Computed values

Q: What does GGA-PBE give for Al4C5Hf2 [R-3m]?
A: The ρ_calc is 6.63 g/cm^3, the ΔE vs. competing phases is 23 meV atom⁻¹, the E_coh per atom is 6.37 eV/atom and the N(EF) is 0.18 per eV per atom.

Task: estimate the HSE06 result for H6La2Ni [P2_1/m].
Answer: computed minimum direct energy gap 1.49 eV

Task: estimate the r2SCAN+rVV10 result for AgScSe2 [Pccn].
Answer: V/N 22.3 Å³/atom

Q: What does r²SCAN give for PdRh2TiTe6 [P-31c] (no spin)?
A: The ρ_calc is 7.64 g/cm^3, the E_coh per atom is 3.84 eV/atom and the N(EF) is 0.784 per eV per atom.

Q: What does the Hubbard-I limit (on PBEsol, with multiplets scaled to measurement) give for ytterbia [Pmma]?
A: The energy to transfer an electron from the filled bands into the 4f shell is 4.2 eV and the valency of the lanthanide ion within Hubbard-I is 3.

Task: estimate the r²SCAN result for HgPb5 [P-62m].
Answer: heat of formation 0.03 eV/atom

Q: What does GGA-PBEsol give for Ba3Er4O9 [R3] (remark: 4f moments left out)?
A: The net magnetization is 0.00 Bohr magnetons per atom.

Q: What does r2SCAN+rVV10 give for Cl8GaRe [Cmcm] (remark: the magnetic order is undecided)?
A: The net magnetization is 0.20 Bohr magnetons per atom.